Calculations on lutetium vanadate (P2/c) with HSE06 yield a calculated band gap Eg of 3.32 eV. In the lab, LuVO4 (I41/amd) shows a band gap of 3.79 eV (normal-incidence reflectance maximum).